Fe3AlSi2 [P4/mmm], (102) surface, no spin | r2SCAN | workfunction 4.48 eV
β-plumbous oxide [Pbcm] | HSE06 | calculated minimum direct band gap 3.26 eV [experiment: PbO (P4/nmm): smallest direct gap 2.84 eV (300 K, optical absorption)]
Cd3Hf2O7 [Cmc21] | r2SCAN | G-modulus 67 GPa | elastic modulus 177 GPa
Fe3Co4Al [P4/mmm] | r²SCAN+DMFT at 600 K with a fixed double counting, paramagnetic, with an assumed rate for phonons | paramagnetic-state electrical resistivity at 600 K from dynamical mean-field theory 136 μΩ-cm | S(600 K) from paramagnetic DMFT -10 μV/K